## Sn2Te (Cmcm, no. 63)
GGA-PBEsol results
electronic density of states near the Fermi level (within about 0.2 eV): 0.441 states/eV per atom

## IrCuO4 (Cmmm, no. 65)
HSE12s results
theoretical band gap: 0.00 eV

## TiZnMg2 (P4/mmm, no. 123)
HSE03 results
mean atomic volume: 18.0 Å³/atom

## InGaAl3P5 (R3m, no. 160), +3.6% biaxial (0001) strain at constant perpendicular cell length
GFN1-xTB (tight binding) results
strain energy: 27.35 meV atom⁻¹
mean in-plane stress (negative in compression): 4.961 GPa

## MoRuCo (P21/m)
MACE-MPA-0 (machine-learned potential) results
arithmetic mean of the Voigt and Reuss shear moduli: 103.3 GPa
Hill-averaged Young's modulus: 273.4 GPa
νH: 0.324
polycrystalline P-wave velocity: 6.096 km s⁻¹
polycrystalline shear wave velocity: 3.112 km s⁻¹
elastic-constant Debye temperature TD: 438.3 K

## Cd2Hg2STe3 (R3m, no. 160)
SevenNet-l3i5 (machine-learned potential) results
K0: 35 GPa

## FeNi6Ge (P4/mmm, no. 123), under uniaxial strain of +0.8% in the [001] direction
GGA-PBEsol results
electronic density of states near the Fermi level (within about 0.2 eV): 0.753 states/eV per atom
near-EF spin polarization: -39.84 %
maximum site-projected spin moment: 2.878 Bohr magnetons
E_MCA (positive: easy axis, negative: easy plane): 0.011 meV atom⁻¹
MAE density (easy axis if positive): 0.156 MJ/m³
atomic orbital magnetic moment (most magnetic element): 0.051 Bohr magnetons

## C2F3N (P21/c, no. 14), under 1.5 GPa pressure
LDA results
remark: doubtful
hole eff. mass (directional harmonic avg.): 5.385 m0

## InGaSe2Te (Cm, no. 8)
PET-OMAD-S (machine-learned potential) results
remark: doubtful: it includes the strain energy of another functional's geometry
E_form: -0.37 eV per atom

## GeIrF6 (P-3, no. 147)
SevenNet-0 (machine-learned potential) results
remark: doubtful: the cells may differ in a second way, such as a distortion that only some of them made, so their differences needn't come from the stated change
energy relative to the ordered R-3 structure: 15.34 meV atom⁻¹

## Mn2Fe5Al (I4/mmm, no. 139)
GGA-PBEsol results
elastic stiffness c33: 236.9 GPa
elastic stiffness c44: 178.1 GPa
maximum site-projected spin moment: 2.449 Bohr magnetons
νH: 0.324
polycrystalline P-wave velocity: 6.380 km s⁻¹
polycrystalline shear wave velocity: 3.259 km s⁻¹

## elemental phosphorus (R-3m, no. 166), under uniaxial strain of +1.2% in the [0001] direction
HSE06+D3 results
mean atomic volume: 28.8 Å³/atom
experimental value: unstrained P (Cmce): volume = 19.03 Å³/atom (293 K, diffraction)

## C3H5Br5NNb (Pna21, no. 33)
rVV10 results
mean atomic volume: 19.1 Å³/atom

## LaO2 (P42/mnm)
PBEsol+D3(BJ) results
remark: doubtful: a missing or small moment may come from starting with too little spin, or none
electronic density of states near the Fermi level (within about 0.2 eV): 0.312 states/eV per atom

## ZrSnPt2S8 (C2/m, no. 12)
PET-OMat-S (machine-learned potential) results
E_form: -0.61 eV per atom

## distrontium silicate (I4/mmm, no. 139)
B3PW91 results
theoretical minimum direct energy gap: 6.554 eV